Computed values

When ZnTe (P63mc) is measured, the band gap is 2.3 eV (nanostructure, micro-photoluminescence of single nanowires at room temperature). When unstrained ZnTe (zincblende, F-43m) is measured, the hole mass is 0.68 m_e (300 K).
Task: estimate the HSE06 result for hexagonal ZnTe (space group P6₃mc) (biaxially strained by -1.6% in the (101̄0) plane).
Answer: computed smallest direct gap 2.250 eV, hole mass (harmonic mean over directions) 0.308 m_e, energy relative to the unstrained cell 4.579 meV/atom and mean in-plane stress, positive in tension -1.543 GPa

Q: What does rev-vdW-DF2 give for Mo₃S₅Se (space group R3) (using the Sn₃S₅Se cell parameters)?
A: The computed smallest direct gap is 0.433 eV.

Q: What does HSE06 give for Pb₅MgSe₃Te₃ (space group P3m1) (-4.5% (112̄0) biaxial strain, out-of-plane dimension fixed)?
A: The computed smallest direct gap is 0.760 eV and the mean in-plane stress, positive in tension is -6.363 GPa.

Task: estimate the LDA result for Al₂AgAuO₄ (space group P6̄m2).
Answer: computed smallest direct gap 1.784 eV